DFT results

According to r²SCAN+D4, tetragonal AlInBaTe4 (P4/nbm, tetragonal) has a hole mass (harmonic mean over directions) of 0.751 m_e.
According to PBEsol, hexagonal ZnSi3 (P-6m2, hexagonal) has a resistivity times mean free path, ρλ (in the basal plane) of 4.365 10⁻¹⁶ Ω m² and a resistivity times mean free path, ρλ (along c) of 5.324 10⁻¹⁶ Ω m².
According to DD-r²SCANH, pyrochlore-type scandium pyrosilicate (pressurized to 8 GPa) has a computed band gap of 6.9 eV.
According to r2SCAN, orthorhombic ordered Sn0.5Ge0.5Se2 (Cmmm, orthorhombic) (remark: without LO-TO splitting) has a highest zone-center phonon frequency of 224 cm⁻¹.
At the r2SCAN level, tetragonal CdSn4S3Se2 (I4mm, tetragonal) shows a density of states within about 0.2 eV of the Fermi level of 0.026 states/eV per atom.
At the r2SCAN level, tetragonal CoZn2MnSe4 (P-42m, tetragonal) (+0.75% strain applied along the [001] axis) shows a largest spin moment on one atom of 4.292 μB, an energy relative to the unstrained cell of 0.191 meV/atom and a uniaxial stress, positive in tension of 0.368 GPa.
According to MS1, tetragonal Al5ScN6 (P-4m2, tetragonal) (biaxial ε∥ = +0.8%, (110) plane) has a volume of 11 Å³ per atom.
At the PBEsol+D3 level, InAl3Sb4 (Pmm2) shows a computed smallest direct gap of 1.118 eV.
According to r2SCAN, tetragonal Ba4Ge3O10 (I4/mmm, tetragonal) (+0.75% strain applied along the [110] axis) has an energy relative to the unstrained cell of 0.586 meV/atom and a uniaxial stress, positive in tension of 1.887 GPa.
According to HSE06+D3(BJ), monoclinic ordered Ta1.5Nb0.5CSe2 (Cm, monoclinic) has a computed band gap of 0.0 eV.
According to HSE06, tetragonal Al4Cu3Pt (P4/mmm, tetragonal) has a formation energy of -0.4 eV per atom.
According to SevenNet-l3i5 (machine-learned potential), D03 Fe3Ga (Fm-3m) (remark: without LO-TO splitting) has a highest zone-center phonon frequency of 238 cm⁻¹.
According to r2SCAN, MgHg3SSe2Te (Cm) (-2.4% biaxial strain in the (100) plane) has a lowest optical phonon at the zone centre (negative if imaginary) of 17.74 cm⁻¹.
According to SevenNet-l3i5 (machine-learned potential), hexagonal Ga3IrFeTi3 (P-6, hexagonal) has a shear modulus (Hill average) of 24.90 GPa, a Young's modulus (Hill average) of 69.90 GPa, a highest zone-centre vibration of the computed cell of 270.6 cm⁻¹, an energy of mixing from Ti3Ir2Ga3 and Ti3Fe2Ga3 in the P-62m structure of -6.684 meV/atom, a Poisson's ratio (Hill average) of 0.404 and a longitudinal speed of sound in a polycrystal of 4.287 km/s.
At the HSE06 level, cubic AlRuSr2O6 (Fm-3m, cubic) (biaxial ε∥ = +1.5%, (001) plane) (remark: not the ground state) shows a net magnetic moment of 0.3 μB per atom.
According to r2SCAN, cubic Ir7Ti (Fm-3m, cubic) (biaxial ε∥ = +1%, (001) plane) has a density of 20.09 g/cm³, a mean distance to the nearest neighbour of 2.722 Å, a shortest distance from Ir to its first shell of neighbours of 2.722 Å, a longest distance from Ir to its first shell of neighbours of 2.747 Å and a strain normal to the (001) plane of -0.809 %.
According to PBEsol, orthorhombic VRuHfN3 (Imm2, orthorhombic) (lattice fixed to that of HfTiVN3) has a net magnetic moment of 0.2 μB per atom.
When Mg3V2O8 (orthorhombic, Cmce) is measured, a = 6.065, b = 11.442, c = 8.316 Å (powder XRD, on the paper's own axes). When unstrained Mg3V2O8 (orthorhombic, Cmce) is measured, the density is 3.473 g/cm³ (calculated crystallographic density). At the r2SCAN level, Mg3V2O8 (Cmce) (+2.4% uniaxial strain along [001]) shows a lattice constant a of 5.996 Å, a lattice constant b of 11.37 Å, a lattice constant c of 8.483 Å, a density of 3.478 g/cm³, a mean distance to the nearest neighbour of 1.793 Å and a shortest distance from Mg to its first shell of neighbours of 2.017 Å.
According to PET-OMat-S (machine-learned potential), Pd2CuAl (I4/mmm) has a shear modulus (Hill average) of 55.57 GPa, a Young's modulus (Hill average) of 149.2 GPa, an elastic constant C11 of 221.2 GPa, an elastic constant C12 of 112.1 GPa, an elastic constant C13 of 142.1 GPa and an elastic constant C33 of 183.8 GPa.
According to PET-OMAD-S (machine-learned potential), Al3PSb2 (I-4m2) (-4.5% biaxial strain in the (001) plane) has an energy relative to the unstrained cell of 30.02 meV/atom and a mean in-plane stress, positive in tension of -4.322 GPa.
At the PBEsol level, orthorhombic Al3RhWTi (Amm2, orthorhombic) shows a longitudinal speed of sound in a polycrystal of 5.809 km/s, a transverse speed of sound in a polycrystal of 3.032 km/s and an elastic Debye temperature of 412.4 K.
At the rVV10 level, trigonal Re3TiS5Te3 (P3m1, trigonal) shows a lowest optical phonon at the zone centre (negative if imaginary) of 14.57 cm⁻¹.
At the r2SCAN level, Rb2H2Se (C2/c) (on the lattice of Rb2H2Te) (remark: without LO-TO splitting) shows a highest zone-center phonon frequency of 4302 cm⁻¹.
According to SG4, tetragonal CuPdSrGe2 (I-4m2, tetragonal) (pressurized to 16 GPa) has a volume of 16 Å³ per atom.